{"formula": "Mn", "sg": "R3c", "xc": "r2SCAN", "mean atomic volume [Å^3/atom]": 14.3, "measured": "Mn (I-43m): volume = 12.20 Å³/atom (diffraction)"}